compound	symmetry	system	functional	remark	volume [Å³/atom]	lab value
RhIrCu4	No. 123	-	PET-OMAD-S (machine-learned potential)	-	12.2	-
Pd5Al7	No. 107	-	SevenNet-l3i5 (machine-learned potential)	-	17.2	-
Pd	Fm-3m	-0.8% uniaxial strain along [111]	DFT (r2SCAN)	-	14.9	unstrained Pd (Fm-3m): volume 14.71 Å³/atom (diffraction)
Ag2GaBTe3Se	P1	-	DFT (r2SCAN)	-	26.0	-
LaHAt2	No. 194	-	r2SCAN+D3(BJ)	-	31.8	-
InGa2P3	No. 36	-	DFT (r2SCAN)	-	22.0	-
CaMgLaGa	No. 216	-	DFT-PBEsol	-	26.7	-
HfPtPdCu	No. 119	-	PET-MAD-S 1.6 (machine-learned potential)	-	15.2	-
MgSn2WO6	No. 146	-	DFT (r2SCAN)	doubtful	13.2	-
TiMnIrSn	No. 216	-	hybrid DFT (HSE06)	-	14.8	-
Sn4Pb2SeTe5	No. 156	-	DFT (r2SCAN)	-	32.3	-
Ga2AlP3	P3m1	+1% biaxial strain in the (0001) plane	PBEsol+D3(BJ)	-	20.4	-
Ni2AlSi2	No. 164	-	OFR2	-	12.5	-
MnAl	No. 123	-	MACE-MPA-0 (machine-learned potential)	-	13.1	-
Ga3PAsBi	Imm2	-	MS-PBEl	-	25.1	-
CaHfN2	No. 166	-	DFT (r2SCAN)	-	13.0	-
AgZnAsO4	No. 82	-	DFT (r2SCAN)	-	14.6	-
SrZnO2	No. 166	(0001) in-plane biaxial strain of +1.2%	hybrid DFT (HSE06)	-	19.4	unstrained SrZnO2 (Pnma): volume 13.90 Å³/atom (diffraction)
BeS	No. 166	-	rVV10	-	15.8	-
LaSrMgIn	F-43m	-	PET-OMat-S (machine-learned potential)	-	32.6	-
CaPt3Al2	No. 191	-	DFT-PBEsol	-	17.4	-
KInO2	P-3m1	-	DFT (LDA)	-	14.1	-
Ba2MgIn3	No. 8	at a pressure of 0.5 GPa	DFT (r2SCAN)	-	32.6	-
PtAg	No. 194	-	EAM (force field)	-	15.4	-